According to DFT-r2SCAN, spinel MnCr2O4 has a net moment of 0.3 μB per atom. When it is measured, the saturation moment per atom is 0.1714 μB (net low-temperature moment based on neutron diffraction).

According to r2SCAN+rVV10, LiAlSe2 [I-42d] has a net moment of 0.0 μB per atom.

According to r2SCAN+U, Nb3 O6 Ti1 [R-3] has a net moment of 0.0 μB per atom.

At the DFT-r2SCAN level, TiTaOs2 [Fm-3m] shows a net moment of 0.0 μB per atom.

According to DFT-r2SCAN, Ca1 N5 Zr4 [I4/m] has a net moment of 0.0 μB per atom.

At the r2SCAN+D4 level, Te5 Zr1 [Cmcm] shows a net moment of 0.0 μB per atom.

At the r2SCAN+rVV10 level, Au8 Bi3 Ca1 [R3m] shows a net moment of 0.0 μB per atom.

According to r2SCAN+U, Cr2 O6 Sr1 [C2/m] (remark: the magnetic order is undecided) has a net moment of 0.2 μB per atom.